Calculated properties

(010)-oriented OsSbSe surface [P21/c], 12.6 Å thick film by PBEsol → valence band maximum below the vacuum level 4.8 eV
NbMo2ReS8 [Pm], free-standing 2D crystal, 1L by rev-vdW-DF2 → valence band maximum below the vacuum level 5.6 eV
strontium nitride fluoride (Sr2NF) [R-3m], (11-20) surface plane, 7.6 Å thick film by PBE → valence band maximum below the vacuum level 2.4 eV
(010)-oriented ordered Ga0.75Al0.25As0.5P0.5 surface [Cm], 3.9 Å thick film by r2SCAN+D3(BJ)-ATM → valence band maximum below the vacuum level 5.7 eV
(001)-oriented cubic tin(II) telluride surface, 12.6 Å thick film by r2SCAN (remark: doubtful: the k-points may have missed a band edge, or a crossing of bands) → valence band maximum below the vacuum level 4.2 eV
lonsdaleite (carbon), (10-11) surface plane, 12.5 Å layer with hydrogen surface passivation by optB88-vdW → valence band maximum below the vacuum level 3.3 eV
ZrSnS4 [P2/m], sheet, 2 layers by HSEsol → valence band maximum below the vacuum level 7.2 eV
tin(IV) selenide (SnSe2) [Fd-3m], (001) surface plane, 5.5 Å thick film by PBEsol+D3(BJ) → valence band maximum below the vacuum level 5.3 eV
InGaAlP3 [P3m1], (11-20) surface, 6.0 Å film by PBE0@PBE → valence band maximum below the vacuum level 6.3 eV
MgZnO2 [R-3m], (11-20) surface, 9.0 Å film by HSE06@PBE → valence band maximum below the vacuum level 6.2 eV
Sb6STe8 [C2/m], free-standing 2D crystal, 2 layers thick by PBE+D3(BJ) → valence band maximum below the vacuum level 4.7 eV
potassium thioantimonate (K3SbS4) [I-43m], (001) surface plane, 19.2 Å thick film by PBEsol → valence band maximum below the vacuum level 5.8 eV
(100)-oriented anti-K2NiF4-type Ca4P2O surface, 11.1 Å thick film by PBE+D4 → valence band maximum below the vacuum level 2.9 eV
rock-salt BaTe [Fm-3m], (110) surface, 14.7 Å film by PBE → valence band maximum below the vacuum level 3.5 eV; vs measured: BaTe (cubic, Fm-3m): ionisation energy 4.8 eV (298 K, photoelectric threshold)
thallium hexachlorostannate (Tl2SnCl6) [Fm-3m], (111) surface plane, 11.9 Å thick film by RPBE → valence band maximum below the vacuum level 7.3 eV
(11-20)-oriented ordered Ge0.25Si0.75 surface [R3m], 9.7 Å layer with hydrogen surface passivation by PW91 → valence band maximum below the vacuum level 4.7 eV
(010)-oriented ordered HgSe0.2Te0.8 surface [Cm], 6.8 Å thick film by PBE+D3(BJ) → valence band maximum below the vacuum level 4.7 eV
AsP [C2], free-standing 2D crystal, 1L by HSEsol → valence band maximum below the vacuum level 5.0 eV
tungsten disulphide (WS2) [P63/mmc], free-standing 2D crystal, 2 layers thick by LDA → valence band maximum below the vacuum level 5.5 eV; vs measured: WS2 (R3m): ionisation energy 5.74 eV (film, 1 layer)
platinum(IV) sulfide (PtS2) [P-3m1], free-standing 2D crystal, 2 layers thick by PBE → valence band maximum below the vacuum level 5.5 eV
CaV2O6 [C2/m], (010) surface, 7.3 Å film by PBEsol → valence band maximum below the vacuum level 7.2 eV
(100)-oriented ordered Ga0.2Al0.8P surface [I-4], 8.7 Å thick film by HSE06@PBE → valence band maximum below the vacuum level 6.0 eV
(010)-oriented ordered AlP0.25As0.75 surface [Cm], 4.0 Å thick film by PBEsol → valence band maximum below the vacuum level 5.8 eV
ordered W0.8Mo0.2S2 [Cm], free-standing 2D crystal, 1L by vdW-DF2 → valence band maximum below the vacuum level 6.1 eV
SnSb2Te4 [R-3m], free-standing 2D crystal, 2 layers thick by r2SCAN+rVV10 → valence band maximum below the vacuum level 4.7 eV
(11-20)-oriented GaAl2Sb3 surface [P3m1], 4.4 Å thick film by PBE+D3 → valence band maximum below the vacuum level 5.0 eV
herzenbergite (tin(II) sulfide), (010) surface plane, 6.0 Å thick film by PBE+rVV10L → valence band maximum below the vacuum level 5.2 eV; vs measured: SnS (Pnma): ionisation energy 4.71 eV (single crystal, 300 K, XPS)
ZrSSe [P3m1], free-standing 2D crystal, 2 layers thick by HSE06@PBE → valence band maximum below the vacuum level 6.3 eV
(010)-oriented Hg2ZnTe3 surface [Imm2], 6.9 Å thick film by PBEsol → valence band maximum below the vacuum level 5.1 eV
InGaAlAs3 [P3m1], (11-20) surface, 8.2 Å film by PBE+D3(BJ) → valence band maximum below the vacuum level 5.0 eV
(11-20)-oriented ordered Cd0.5Zn0.5O surface [P3m1], 6.9 Å thick film by PBE+D3(BJ) → valence band maximum below the vacuum level 5.8 eV
(010)-oriented InGa2As3 surface [Imm2], 12.5 Å thick film by PBE → valence band maximum below the vacuum level 4.9 eV